Crystal, Symmetry, Case, expt., Theory, Remark, Result
carbon disulfide, Cmce, H_i defect, -, "r2SCAN+rVV10, against HSE06's band edges", -, energy separation between the deepest defect level and the nearest band edge 1.44 eV; donor depth below E_c 2.79 eV; acceptor ionization energy 2.41 eV; formation energy of interstitial H⁺ with the Fermi level at the valence band maximum 0.67 eV
Cs2SrBr4, I4/mmm, -, -, DFT-r2SCAN, -, bulk modulus K 15 GPa
Ta4SiTe4 (010), Pbam, -, -, r2SCAN+rVV10, -, E_vac − E_F 4.87 eV
Mg2Zr3O8, C2/m, -, -, DFT-r2SCAN, -, formation enthalpy -3.32 eV atom⁻¹
CaMg26Se27, Fm-3m, -, -, r2SCANh, -, formation enthalpy -1.53 eV atom⁻¹
ZrPdSn, F-43m, -, volume 21.05 Å³/atom (diffraction), DFT-r2SCAN, -, average volume per atom 21.4 A^3/atom
Ta2Cr3Si, P63/mmc, "(10-13) surface, no spin", -, DFT-r2SCAN, -, specific surface energy 3.39 J/m2
Y2Co5B4, Fmmm, -, -, DFT-r2SCAN, -, average volume per atom 11.2 A^3/atom
lime (calcium oxide), -, -, linear thermal expansion coefficient 12.9 10⁻⁶/K (NaCl type), fully quasi-harmonic phonons in HSE06 (with r2SCAN's k-mesh correction), -, "average linear thermal expansion coefficient at 300 K (HSE06, full QHA) 12.7 ppm/°C"
Cd2TiO4, Fd-3m, (100) surface, -, DFT-r2SCAN, -, ionisation energy 6.89 eV
Tm5MgIn3, P63/mcm, (10-10) surface, -, RPBE, -, RPBE-calculated hydrogen adsorption energy ΔE_H* -1.10 eV; RPBE-calculated adsorption energy E_ads for OH -2.63 eV; RPBE adsorption energy difference ΔE_H − ΔE_OH 1.53 eV
Ni3SiB, C2/m, -, -, DFT-r2SCAN, -, formation enthalpy -0.36 eV atom⁻¹
1T-vanadium diselenide, P-3m1, -, -, r2SCAN+rVV10, -, exfoliation energy per unit area without the van der Waals term 5.2 meV/Å^2
Sr3Fe2O5, Immm, -, -, DFT-r2SCAN, -, calculated density 5.22 g/cm3; cohesion energy 5.29 eV atom⁻¹
Zr2CuGe4, Amm2, -, -, r2SCAN+rVV10, -, area-weighted mean surface energy from the Wulff construction 0.807 J/m2; degree of flatness of the equilibrium particle shape 1.29; elongation ratio of the Wulff shape 1; formation energy of a 5 nm nanoparticle -0.249 eV atom⁻¹
Ti4N (110), Cmmm, -, -, DFT-r2SCAN, -, E_vac − E_F 3.88 eV
silver tantalate, R-3c, -, -, DFT-r2SCAN, -, formation enthalpy -2.24 eV atom⁻¹
LaAg2Bi2, Cmcm, compare: mixture, -, RPBE, -, volume V from the Hammer–Hansen–Nørskov functional (RPBE) 27.58 A^3/atom; RPBE enthalpy of formation ΔH_f at 0 K -0.443 eV atom⁻¹
BiCu2O4, I41/a, -, -, DFT-r2SCAN, -, average volume per atom 11.6 A^3/atom
Ba3NiO4 (01-15), R-3c, -, -, r2SCAN+rVV10, perhaps lowered by a distortion, specific surface energy 0.90 J/m2
HgBeTe2, I-42d, Sb_Te defect, -, "derived from HSE06, and from the study of a defect (r2SCAN+rVV10, against HSE06's band edges)", -, "energy distance of the dopant acceptor level from the valence or conduction band edge, whichever is closer 0.13 eV"
CaZn2Si2, C2/m, -, -, r2SCAN+rVV10, -, average volume per atom 17.7 A^3/atom
Co2Ni7 (0001), P-31m, -, -, "BEEF-vdW, on RPBE's structures", -, adsorption energy ΔE_H calculated with the BEEF-vdW functional -0.26 eV; adsorption energy ΔE_S calculated with the BEEF-vdW functional -1.66 eV; ΔE_H* − ΔE_S* from BEEF-vdW 1.40 eV
ZrVSi, P4/nmm, -, -, DFT-PBEsol, -, bulk modulus K 167 GPa